At the r2SCAN meta-GGA level, SrSc$_{7}$In$_{8}$Te$_{16}$ in C2/m shows a shear modulus of 23 GPa and a Young's modulus of 56 GPa.
According to r2SCAN meta-GGA, MnCoNiGe in P4/nmm has a largest atomic moment of 3.49 μB, a magnetisation of 1.28 T, a size of the spin polarisation at Fermi level of 22 % and a lead of parallel spins over the best other order of 59 meV per magnetic atom. In experiments on MnCoNiGe (alloy, Fm-3m), the saturation moment per atom is 1.025 μB (5 K, magnetisation isotherm to 50 kOe).
According to r2SCAN meta-GGA, TaWCoSn in I4/mmm has a formation energy of 0.0 eV per atom.
At the r2SCAN meta-GGA level, CaSnAs2 in I-42d shows a volume of 30 Å³ per atom.
According to r2SCAN meta-GGA, Cs2NiAs2 in Cmcm has a formation energy of -0.5 eV per atom.
According to r²SCAN+rVV10, ZnInAlSnN$_{4}$ in P2$_{1}$ has a shear modulus of 78 GPa and a Young's modulus of 202 GPa.
According to r2SCAN meta-GGA, zinc orthotellurate in R$\bar{3}$ has a shear modulus of 39 GPa and a Young's modulus of 107 GPa.
According to r2SCAN meta-GGA, Fe$_{3}$Co in P4/mmm has a formation energy of -0.1 eV per atom.
At the r2SCAN meta-GGA level, InGa$_{3}$O$_{6}$ in P$\bar{1}$ shows a volume of 11 Å³ per atom.
At the r2SCAN meta-GGA level, Pd$_{27}$Te$_{5}$ in F$\bar{4}$3m shows a shear modulus of 24 GPa and a Young's modulus of 69 GPa.
According to r2SCAN meta-GGA, PdCu$_{5}$Sb$_{3}$ in Pmmn has a calculated band gap of 0.0 eV.
At the r²SCAN+U level, Lu2Ni2O7 in Imma shows an energy of a vacancy of O in a face of 1.26 eV.